Simulation summary

compound, space group, theory, volume [Å³ per atom], experiment
RhAg3, Cmmm, PET-OMat-S (machine-learned potential), 16.7, -
rock-salt BaSe, Fm-3m, r2SCAN meta-GGA, 36.7, volume = 35.94 Å³/atom (diffraction)
Hf4ZrSe10, C2/m, PET-OMAD-S+D3(BJ) (machine-learned potential), 22.5, -
ZrTiS6, Pm, PBE+D3(BJ), 19.0, -
MoCr2Si6, C222, PET-OMAD-S (machine-learned potential), 12.2, -
LaY2H6F3, R-3m, SevenNet-l3i5 (machine-learned potential), 15.0, -
hexagonal graphite (C), -, vdW-DF2, 9.2, volume = 8.82 Å³/atom (diffraction)
MgCu2, I4_1/amd, MACE-MPA-0 (machine-learned potential), 14.6, MgCu2 (Fd-3m): volume = 14.42 Å³/atom (diffraction)